* BaRh2In5 (Immm), (010) surface, 11.7 Å film: GGA-PBEsol theoretical Eg 0.00 eV
* (100)-oriented Mn₃Pd₇ surface (C2/m), slab thickness = 20.3 Å: HSE (remark: not the ground state) average DOS within approximately ±0.2 eV of the Fermi level 0.320 states/eV per atom, spin polarization ratio near the Fermi energy -33.09 %, maximum atom-resolved spin moment 4.507 μB
* ScPt3Al2 (P63/mmc), neutral Pt-on-Sc antisite, 48-atom cell: GGA-PBEsol average DOS within approximately ±0.4 eV of the Fermi level 0.314 states/eV per atom
* Hf3Ru2Ir (P4/mmm), (110) surface, 9.2 Å film: r2SCAN+SOC (remark: doubtful: it includes the strain energy of another functional's geometry) E_surf 2.09 J/m2
* Ca₄Co₄B₃C (I4mm): GGA-PBEsol heat of formation -0.32 eV/atom
* plutonium antimonide (PuSb) (Fm-3m): MACE-MPA-0 (machine-learned potential) heat of formation -0.70 eV/atom; vs experiment: formation enthalpy -150 kJ/mol (298 K)
* CrAsSe (Pca2₁), neutral interstitial As, supercell size: 24 atoms, reference: pure elements: GGA-PBEsol (remark: doubtful) E_f 1.79 eV
* Sc4InAlN6 (Pmm2): r²SCAN length of lattice vector a 3.153 Å, lattice constant b 4.492 Å, lattice parameter c 9.421 Å
* Ti₂Pt₃Se₁₀ (C2/m): r2SCAN+D3(BJ) length of lattice vector a 21.79 Å, lattice constant b 3.658 Å, lattice parameter c 8.530 Å, mass density 7.460 g/cm^3, average nearest-neighbour interatomic distance 2.513 Å, angle between the a and c axes of the conventional cell 105.6 °
* Sc₁₂FeAl₃ (P4/mmm), Zr dopant on a Sc site (site 2 of 5), 1-in-24 replacement: GGA-PBEsol average DOS within approximately ±0.4 eV of the Fermi level 1.274 states/eV per atom, spin polarization ratio near the Fermi energy -4.02 %, total spin magnetic moment of the cell 2.796 μB, maximum atom-resolved spin moment 2.330 μB
* (11-20)-oriented Pt₃Cu surface (R-3m), slab thickness = 4.1 Å: HSE (remark: doubtful: it includes the strain energy of another functional's geometry) E_surf 2.08 J/m2
* ScNbO4 (Pnc2), Sb substituting for Nb, 1 in 8: B3LYP theoretical maximum gap around the Fermi energy 5.047 eV, theoretical HOMO-LUMO gap 5.047 eV; vs experiment: ScNbO4 (P2/c): optical gap 4.8 eV (from a fit with excitons, not a Tauc plot, at room temperature, by diffuse reflectance, on a powder)
* thortveitite-type scandium pyrosilicate, neutral vacant Sc site, 33-atom supercell: LDA total spin magnetic moment of the cell 3 μB, maximum atom-resolved spin moment 0.335 μB
* LaGaSbBi (P2₁), P dopant on a Bi site, 1-in-8 replacement: GGA-PBEsol length of lattice vector a 4.325 Å, lattice constant b 4.422 Å, lattice parameter c 11.65 Å, average distance from the dopant site to its 8 nearest neighbors 3.151 Å, relative change in mean atomic volume -1.885 %
* (10-10)-oriented Sc₃Sb₂S surface (P-3m1), slab thickness = 13.6 Å: GGA-PBEsol work function Φ 3.61 eV
* MgAg₂Cu, film, in (110) orientation,, thickness of about 11 Å, with substitution of the outermost Ag by Cd: LDA theoretical Eg 0.00 eV